DFT (LDA) predicts that Ga<sub>2</sub>NiRu in P4/mmm, #123 (+4.5% [100]/[001] shear strain) has a density of states at the Fermi level of 0.350 states/eV per atom, an average band velocity magnitude at E<sub>F</sub> of 5.453 10⁵ m/s, an E<sub>strain</sub> of 7.307 meV/atom and a σ<sub>shear</sub> of 4.174 GPa. DFT (r2SCAN) predicts that As<sub>3</sub>Hg<sub>6</sub>P in R-3m, #166 (cell parameters taken from Cd<sub>6</sub>PAs<sub>3</sub>) has a density of states at the Fermi level of 0.420 states/eV per atom. r2SCAN+rVV10 gives AlBiFe2O6 in R3 a density of states at the Fermi level of 0.566 states/eV per atom, a spin polarisation of the electronic states near the Fermi level of -100 % and a largest local magnetic moment (spin contribution) of 3.906 Bohr magnetons. DFT (LDA) predicts that NbS<sub>2</sub>Se<sub>2</sub>W in P3m1, #156 has a density of states at the Fermi level of 0.492 states/eV per atom. DFT (r2SCAN) predicts that Ni in Fm-3m has a density of states at the Fermi level of 1.344 states/eV per atom, an average band velocity magnitude at E<sub>F</sub> of 3.515 10⁵ m/s, a spin polarisation of the electronic states near the Fermi level of -78.41 % and a largest local magnetic moment (spin contribution) of 0.755 Bohr magnetons. Experiment gives it an ordered moment of 0.6 μB (for Ni, reduced to saturation at 0 K). AM05 gives CoSb<sub>6</sub>Se<sub>2</sub> in P-62m, #189 a density of states at the Fermi level of 0.690 states/eV per atom. DFT (r2SCAN) predicts that MoS<sub>2</sub>Se<sub>2</sub>Ta in P-6m2, #187 has a density of states at the Fermi level of 0.429 states/eV per atom. DFT-PBEsol gives rock-salt OV a density of states at the Fermi level of 1.131 states/eV per atom and an average band velocity magnitude at E<sub>F</sub> of 4.562 10⁵ m/s. DFT (LDA) gives Cu in Fm-3m a density of states at the Fermi level of 0.289 states/eV per atom, an average band velocity magnitude at E<sub>F</sub> of 11.13 10⁵ m/s, an arithmetic mean of the Voigt and Reuss shear moduli of 64.40 GPa, a VRH Young's modulus of 173.6 GPa, a C<sub>11</sub> of 234.5 GPa and a C<sub>12</sub> of 168.2 GPa. When it is measured, the shear modulus is 46 GPa (fcc), the Young's modulus is 130 GPa (soft), the C11 is 170 GPa (single crystal, 300 K, ultrasonic pulse-echo) and the C12 is 121.4 GPa (A1, single crystal, 298 K, adiabatic). DFT-PBEsol gives Br<sub>3</sub>Sb<sub>7</sub> in C2/m, #12 (external pressure of 3 GPa) a density of states at the Fermi level of 0.517 states/eV per atom. PBEsol+SOC gives Ag<sub>2</sub>As<sub>2</sub>Ba in I4/mmm, #139 a density of states at the Fermi level of 0.440 states/eV per atom. DFT-PBE predicts that W2AlN in P63/mmc (on the lattice of Ti2AlN) has a density of states at the Fermi level of 0.824 states/eV per atom. DFT-PBE gives GeSn in F-43m, #216 (external pressure of 3 GPa) a density of states at the Fermi level of 0.025 states/eV per atom. DFT (LDA) gives Ti<sub>3</sub>Zn in Pm-3m, #221 (cell parameters taken from Ti<sub>3</sub>Ag) a density of states at the Fermi level of 0.979 states/eV per atom and an average band velocity magnitude at E<sub>F</sub> of 1.959 10⁵ m/s. r2SCAN+rVV10 predicts that Co<sub>4</sub>FePt<sub>3</sub> in I4/mmm, #139 (biaxial ε<sub>∥</sub> = +1%, (001) plane) has a density of states at the Fermi level of 0.834 states/eV per atom and a largest local magnetic moment (spin contribution) of 3.199 Bohr magnetons. DFT (LDA) predicts that O<sub>3</sub>RuSr in Cmcm, #63 (external pressure of 20 GPa) (remark: doubtful: the k-mesh, or the interpolation on it, may be too coarse) has a density of states at the Fermi level of 0.375 states/eV per atom. DFT-PBE gives TaZn2 in Fd-3m (+1% uniaxial strain along [111]) a density of states at the Fermi level of 0.395 states/eV per atom, an E<sub>strain</sub> of 0.932 meV/atom and a uniaxial stress (+ tensile, − compressive) of 2.266 GPa. RPBE+D3 predicts that AuSbTe<sub>2</sub> in R-3m, #166 has a density of states at the Fermi level of 0.367 states/eV per atom. DFT (r2SCAN) predicts that bcc Ta has a density of states at the Fermi level of 1.211 states/eV per atom and an average band velocity magnitude at E<sub>F</sub> of 6.373 10⁵ m/s. DFT (r2SCAN) gives Ga<sub>2</sub>Ge<sub>2</sub>Te<sub>5</sub> in P-3m1, #164 (external pressure of 2 GPa) a density of states at the Fermi level of 0.324 states/eV per atom. DFT-PBEsol predicts that AsAu<sub>5</sub> in R32, #155 has a density of states at the Fermi level of 0.309 states/eV per atom. DFT-PBEsol gives MoNbS<sub>2</sub>Se<sub>2</sub> in P3m1, #156 a density of states at the Fermi level of 0.486 states/eV per atom. WC gives GeNiPtSi in P2<sub>1</sub>, #4 (biaxial ε<sub>∥</sub> = +1%, (100) plane) a density of states at the Fermi level of 0.414 states/eV per atom. DFT-PBE predicts that Fe<sub>3</sub>InIr<sub>4</sub> in Pmmm, #47 has a density of states at the Fermi level of 1.011 states/eV per atom, a spin polarisation of the electronic states near the Fermi level of -53.16 % and a largest local magnetic moment (spin contribution) of 3.099 Bohr magnetons. PBE+D3 gives InBP2 in R3m (at 1.5 GPa) a density of states at the Fermi level of 0.072 states/eV per atom. DFT-PBE gives Fe5Co3Ni2 in Cmmm a density of states at the Fermi level of 1.062 states/eV per atom, a spin polarisation of the electronic states near the Fermi level of -72.44 % and a largest local magnetic moment (spin contribution) of 2.771 Bohr magnetons. DFT-PBEsol predicts that Ag<sub>5</sub>Sr in P6/mmm, #191 (remark: doubtful) has a density of states at the Fermi level of 0.407 states/eV per atom. DFT (r2SCAN) gives C<sub>2</sub>NbSi in P6<sub>3</sub>mc, #186 (external pressure of 16 GPa) a density of states at the Fermi level of 0.369 states/eV per atom. PW91 predicts that As in Im-3m, #229 (external pressure of 0.5 GPa) has a density of states at the Fermi level of 0.551 states/eV per atom and an average band velocity magnitude at E<sub>F</sub> of 14.25 10⁵ m/s. rVV10 gives AsBrInTl in Fmmm, #69 (biaxial ε<sub>∥</sub> = +1%, (100) plane) a density of states at the Fermi level of 0.206 states/eV per atom. revPBE predicts that B2 NiMn in Pm-3m (at 16 GPa) has a density of states at the Fermi level of 0.799 states/eV per atom, an average band velocity magnitude at E<sub>F</sub> of 3.456 10⁵ m/s, a spin polarisation of the electronic states near the Fermi level of -69.71 % and a largest local magnetic moment (spin contribution) of 3.287 Bohr magnetons. DFT (LDA) predicts that InSb in P4/nmm (remark: doubtful) has a density of states at the Fermi level of 0.328 states/eV per atom and an average band velocity magnitude at E<sub>F</sub> of 6.051 10⁵ m/s.